wurtzite GaSb (P6₃mc); PBE; frequency of the lowest Γ-point optical mode (negative values denote imaginary frequencies): 38.64 cm-1
TiNbMo₂ (Imm2), -0.75% biaxial strain in the (001) plane; PBE; D(E) averaged from about 0.2 eV below to about 0.2 eV above EF: 0.841 states/eV per atom; strain energy: 1.605 meV per atom; mean in-plane stress σ∥ (positive = tensile): -2.225 GPa
InCrO₃ (Pna2₁), +0.8% biaxial strain in the (100) plane; MACE-MPA-0 (machine-learned potential); volume per atom: 11.2 Å³/atom
Hf₂ZrC₃ (I4/mmm), on the lattice of Hf2TaC3; PBEsol; D(E) averaged from about 0.2 eV below to about 0.2 eV above EF: 0.134 states/eV per atom
ScHfFe₄ (F4̄3m), +3% biaxial strain in the (110) plane; PET-OMat-S (machine-learned potential); strain energy: 18.66 meV per atom; mean in-plane stress σ∥ (positive = tensile): 7.074 GPa
PdNiGe₂ (Pmn2₁), +2.25% biaxial strain in the (001) plane; r2SCAN; volume per atom: 15.1 Å³/atom
Hf₂ZrSiO₈ (Amm2); PBE; effective mass of electrons: 1.09 m_0
In₂O₃ (C2/m); PBEsol; a: 12.11 Å; cell parameter along the b axis: 3.310 Å; lattice parameter c: 6.856 Å; density: 6.989 g/cm³; average nearest-neighbor distance: 2.088 Å; β (conventional cell): 106.3 degrees; vs measured: In2O3 (Ia-3): density = 7.12 g/cm³ (bulk)
B₂NP (P3m1), +2% biaxial strain in the (11-20) plane; PET-MAD-S 1.6 (machine-learned potential); strain energy: 10.74 meV per atom; mean in-plane stress σ∥ (positive = tensile): 9.430 GPa
ReSTe (P6̄m2), at 6 GPa; PBE+D3(BJ); a: 3.228 Å; lattice parameter c: 12.22 Å; density: 10.41 g/cm³; average nearest-neighbor distance: 2.539 Å; d_min(Re–first shell): 2.386 Å; longest Re–neighbour distance in the first coordination sphere: 2.692 Å
InAl (Pm3̄m); SCAN; volume per atom: 21.1 Å³/atom
SnSi11 (Cm); PBE; d_min(Si–first shell): 2.350 Å; longest Si–neighbour distance in the first coordination sphere: 2.571 Å
ScGeSbTe₄ (R3m), +2% biaxial strain in the (0001) plane, other dimensions held; r2SCAN+rVV10; average nearest-neighbor distance: 2.918 Å; d_min(Sb–first shell): 2.965 Å; longest Sb–neighbour distance in the first coordination sphere: 3.286 Å
MnFe₂ (Cmmm), +1.5% biaxial strain in the (001) plane, other dimensions held; LDA; D(E) averaged from about 0.2 eV below to about 0.2 eV above EF: 1.341 states/eV per atom; electron spin polarization in an energy window around EF: 48.12 %; maximum local spin moment: 2.233 μ_B
RhCuAl₄ (I422); PBEsol; a: 5.998 Å; lattice parameter c: 4.991 Å; density: 5.075 g/cm³; average nearest-neighbor distance: 2.543 Å; d_min(Al–first shell): 2.567 Å; longest Al–neighbour distance in the first coordination sphere: 3.175 Å
TiTaAl6 (P4/mmm); PBEsol; a: 3.818 Å; lattice parameter c: 8.550 Å; density: 5.207 g/cm³; average nearest-neighbor distance: 2.699 Å
BaSr3Si4N8 (Cm); PBEsol; d_min(Sr–first shell): 2.589 Å; longest Sr–neighbour distance in the first coordination sphere: 2.871 Å
SrCaTiSnO₆ (Pmm2); LDA (remark: doubtful); direction-averaged hole mass mh (harmonic mean): 1.444 m_0
SnGeO4 (Cmmm), -1.5% uniaxial strain along [010]; PET-MAD-S 1.6 (machine-learned potential); frequency of the lowest Γ-point optical mode (negative values denote imaginary frequencies): 132.1 cm-1
TiF (F4̄3m), at 10 GPa; LDA; volume per atom: 12.3 Å³/atom
wurtzite AlAs (P6₃mc), -3% biaxial strain in the (10-10) plane; AM05; frequency of the lowest Γ-point optical mode (negative values denote imaginary frequencies): 59.08 cm-1
Ga₃B₃N₅As (P3m1), +1.5% biaxial strain in the (0001) plane; r2SCAN+rVV10; D(E) averaged from about 0.4 eV below to about 0.4 eV above EF: 0.101 states/eV per atom; strain energy: 5.841 meV per atom; mean in-plane stress σ∥ (positive = tensile): 6.631 GPa
Hf₂Zr₃S₇Se₃ (P3m1); PBE; calculated smallest direct gap: 0.974 eV
Y₂TaNbO₈ (C2), -2.25% biaxial strain in the (100) plane; PBEsol (remark: doubtful); effective mass of electrons: 1.50 m_0
CoNi₃Ge₂Si₂ (Pm); MACE-MPA-0 (machine-learned potential); volume per atom: 12.7 Å³/atom
anatase TiO₂, +1.2% biaxial strain in the (001) plane; PBE; volume per atom: 11.8 Å³/atom; vs measured: unstrained TiO2 (I41/amd): volume = 11.37 Å³/atom (298 K, diffraction)
Ba₂FeCoO₆ (Fm3̄m); LDA; density: 7.061 g/cm³; average nearest-neighbor distance: 2.075 Å; a: 7.700 Å; average distance from the Ba site to its 12 nearest neighbors: 2.723 Å
α-SnO, +1.5% biaxial strain in the (001) plane; LDA; frequency of the lowest Γ-point optical mode (negative values denote imaginary frequencies): 117.4 cm-1
SbTaP2I2 (P-6m2), at 2 GPa; LDA; volume per atom: 24.8 Å³/atom
CuPt-ordered Ga2PAs (R3m), +1.6% uniaxial strain along [0001]; PBE; a: 3.967 Å; lattice parameter c: 19.80 Å; density: 4.529 g/cm³; average nearest-neighbor distance: 2.424 Å; d_min(Ga–first shell): 2.408 Å; longest Ga–neighbour distance in the first coordination sphere: 2.511 Å
Al₄SbAs₃ (P4̄3m), +1.5% biaxial strain in the (001) plane; PBEsol; volume per atom: 25.0 Å³/atom
Sr₂NiTeO₆ (P4/mcc); SevenNet-0 (machine-learned potential) (remark: not the ground state); volume per atom: 13.1 Å³/atom; vs measured: Sr2NiTeO6 (C2/m): volume = 12.33 Å³/atom (diffraction)